DFT results

| Compound | Space group | Functional | Computed VBM–CBM gap [eV] | lab value |
|---|---|---|---|---|
| Cu2InGaTe4 | I-42m | r²SCANh | 0.78 | Cu2InGaTe4 (alloy, I-42d): band gap = 1.27 eV (film, optical absorption) |
| HfTi2Pt4As4 | I-42m | PBE0-1/3+SOC | 2.36 | - |